First-principles data

Task: estimate the HSE12s+SOC result for Nb6TeSe (space group Pm-3).
Answer: V/N 17 A^3/atom

Task: estimate the r²SCAN result for CdZn3Se3Te (space group P3m1).
Answer: V/N 26 A^3/atom

Q: What does r²SCAN give for ordered HfTiAs0.5Sb0.5 (space group I4mm)?
A: The V/N is 19 A^3/atom.

In experiments on BiFeO3 (R3c), the volume is 12.48 Å³/atom (diffraction).
Q: What does r2SCAN+rVV10 give for rhombohedral bismuth iron oxide?
A: The V/N is 12 A^3/atom.

Q: What does SevenNet-l3i5 (machine-learned potential) give for Ga4PAsSb2 (space group Pmm2)?
A: The V/N is 25 A^3/atom.

Q: What does PBEsol+D3(BJ) give for KNa2PO4 (space group I-42m)?
A: The V/N is 13 A^3/atom.

Task: estimate the GGA-PBEsol result for Cu2PbSeTe2 (space group Cmc2_1).
Answer: V/N 27 A^3/atom

Task: estimate the r²SCAN result for Mo4Pt3Ir (space group Cmm2).
Answer: V/N 15 A^3/atom

Task: estimate the GGA-PBEsol result for Sr3SeO6 (space group R-3).
Answer: V/N 14 A^3/atom

Task: estimate the BEEF-vdW result for W3Li2 (space group I4/mmm).
Answer: V/N 16 A^3/atom

Task: estimate the r²SCAN result for NaLaTi2O6 (space group R3).
Answer: V/N 12 A^3/atom

Task: estimate the optB88-vdW result for Sc2S3 (discandium trisulfide) (space group C2/m).
Answer: V/N 21 A^3/atom

Task: estimate the PET-OMat-S (machine-learned potential) result for Cu4SnPbSe6 (space group Cm).
Answer: V/N 24 A^3/atom

Q: What does HSE06+D3 give for ordered AlTe0.5Se0.5 (space group P-6m2)?
A: The V/N is 28 A^3/atom.

Q: What does r²SCAN give for Ti5VNiPd (space group Pmm2) (biaxially strained by +1.5% in the (100) plane)?
A: The V/N is 15 A^3/atom.

Task: estimate the r²SCAN result for MgPbHg2S4 (space group I-42m).
Answer: V/N 27 A^3/atom

Task: estimate the r²SCAN result for Pb2Fe2OS2F2 (space group I4/mmm) (at p = 4 GPa).
Answer: V/N 16 A^3/atom

Task: estimate the r²SCAN result for Al3As2Sb (space group P3m1).
Answer: V/N 25 A^3/atom

Task: estimate the WC result for CaCuZn2 (space group R3m).
Answer: V/N 19 A^3/atom

In experiments on Ti2N (I41/amd) at ambient pressure, the volume is 12.58 Å³/atom (diffraction).
Q: What does PET-OMat-S (machine-learned potential) give for Ti2N (dititanium nitride) (space group R-3m) (at p = 8 GPa)?
A: The V/N is 12 A^3/atom.

When Sr2Ge (Pnma) is measured, the volume is 33.67 Å³/atom (diffraction).
Q: What does SevenNet-0 (machine-learned potential) give for Sr2Ge (distrontium germanide) (space group Fm-3m)?
A: The V/N is 38 A^3/atom.

Q: What does HSE give for ordered CoS0.5Te0.5 (space group P-4m2)?
A: The V/N is 17 A^3/atom.

Q: What does r2SCAN+rVV10 give for PbClI (space group P-1)?
A: The V/N is 35 A^3/atom.

As measured, FeSb2 (Pnnm) has a volume of 20.32 Å³/atom (diffraction).
Q: What does GGA-PBEsol give for FeSb2 (iron diantimonide) (space group I4/mcm)?
A: The V/N is 19 A^3/atom.

Task: estimate the GGA-PBEsol result for ZrSc3Au4 (space group I4mm).
Answer: V/N 19 A^3/atom

Q: What does HSE give for LaScOs (space group P4/nmm)?
A: The V/N is 23 A^3/atom.

Task: estimate the HSE result for Y2ZrP3 (space group I4/mmm) (+0.5% biaxial strain in the (001) plane).
Answer: V/N 21 A^3/atom

Q: What does LDA give for LaAgMgAl4 (space group P4/mmm)?
A: The V/N is 20 A^3/atom.

Task: estimate the AM05 result for Pb5SnS5Se (space group P3m1) (+2.4% biaxial strain in the (0001) plane).
Answer: V/N 26 A^3/atom

Q: What does r²SCAN give for ReAlB4 (space group P6/mmm)?
A: The V/N is 8 A^3/atom.

Q: What does vdW-DF2 give for Ca2PtP (space group Amm2) (remark: doubtful: it relaxed to a cell whose proportions differ from the given one's by over 8%)?
A: The V/N is 24 A^3/atom.

Task: estimate the LDA result for K3BiTe4 (space group I-43m).
Answer: V/N 34 A^3/atom